r2SCAN+rVV10 run on Mg2SeS (No. 115), (112) surface plane finished: E_vac − E_VBM = 6.48 eV
r2SCAN+rVV10 run on CuSr2O2Br (No. 166) finished: heat of formation = -2.30 eV atom⁻¹
band alignment (HSE06, as a correction to r2SCAN+rVV10) run on RhNaCs2F6 (No. 225), (111) surface plane (remark: about 1.7 eV less on a face of like energy) finished: HSE06 driving force for photocatalytic H₂ evolution at pH 7 = 2.96 eV
r2SCAN+rVV10 run on TcIn17Se27 (No. 1) (remark: the magnetic order is undecided) finished: total magnetic moment per atom = 0.00 μ_B/atom
r2SCAN, averaged at 300 K, over all directions run on MgCN2 (No. 166) finished: average hole effective mass = 1.58 m_e
r2SCAN run on Al2Ir3Ti (No. 164), (10-13) surface plane finished: WF = 4.84 eV
r2SCAN run on PtSbTe (P213) finished: bulk elastic modulus = 101 GPa
r2SCAN+rVV10, against HSE06's band edges run on BaBi2O4 (C2/m), interstitial Cu finished: depth of the defect's deepest level from the nearer band edge = 1.22 eV, donor energy level below the bottom of the conduction band = 0.55 eV, acceptor charge transition level referenced to the VBM = 3.17 eV
r2SCAN run on Nb6Mg3O11 (No. 164) finished: mean atomic volume = 11.8 Å³ per atom; vs experimental value: volume 11.80 Å³/atom (diffraction)
r2SCANh run on Al16GeSi7Se8 (I-4) finished: mean atomic volume = 23.4 Å³ per atom
r2SCAN+rVV10 run on Ga2Y4O (No. 139), (112) surface plane finished: γ_surf = 1.25 J/m^2
r2SCAN, against HSE06's band edges run on bixbyite In2O3 (Ia-3), Ni on In's site finished: donor energy level below the bottom of the conduction band = 0.93 eV, acceptor charge transition level referenced to the VBM = 2.03 eV, depth of the defect's deepest level from the nearer band edge = 0.93 eV, peak emission energy Eem of the defect = 0.95 eV, defect capture barrier Eb (classical) = 0.32 eV
HSE06 run on HgNa4Se3 (No. 9) finished: computed min. direct gap = 2.13 eV
HSE06 run on InMgAgSe3 (No. 20) finished: mean atomic volume = 27.6 Å³ per atom
r2SCAN+rVV10 run on Ga3Se4 (No. 215) finished: mean atomic volume = 25.3 Å³ per atom
HSE06 run on AlInO3 (No. 194) finished: heat of formation = -2.36 eV atom⁻¹
r2SCAN run on Rh3Ni2 (No. 12), (11-2) surface plane finished: DFT-r2SCAN adsorption energy of atomic hydrogen = -0.60 eV, ΔE_CO* (r2SCAN) = -2.041 eV, E_ads(H) − E_ads(CO) (r²SCAN) = 1.44 eV
r2SCAN run on W56Mo8O (Cm), no spin finished: heat of formation = 0.01 eV atom⁻¹
r2SCAN run on NiGdSb2 (No. 129), (001) surface plane finished: WF = 4.73 eV
band alignment in G0W0 (on r2SCAN's bands) run on monoclinic TaInO4, (010) surface plane finished: G0W0 ionization potential = 8.38 eV, E_vac − E_CBM (G0W0, most stable face) = 2.64 eV
r2SCAN run on Hf2AlN MAX phase (P63/mmc), interstitial He finished: binding energy (BE) of one additional He atom = -2.55 eV, volume change on inserting one He atom = 5.8 Å3, net cell magnetic moment change ΔM for one added He atom = 0.00 Bohr magnetons
r2SCAN+rVV10 run on Bi3Yb4 (No. 220) (remark: the magnetic order is undecided) finished: total magnetic moment per atom = 0.12 μ_B/atom
r2SCAN run on 312 MAX phase Ti3GeC2 finished: heat of formation = -0.95 eV atom⁻¹
r2SCAN+rVV10 run on orthorhombic Ca2Si finished: bulk elastic modulus = 40 GPa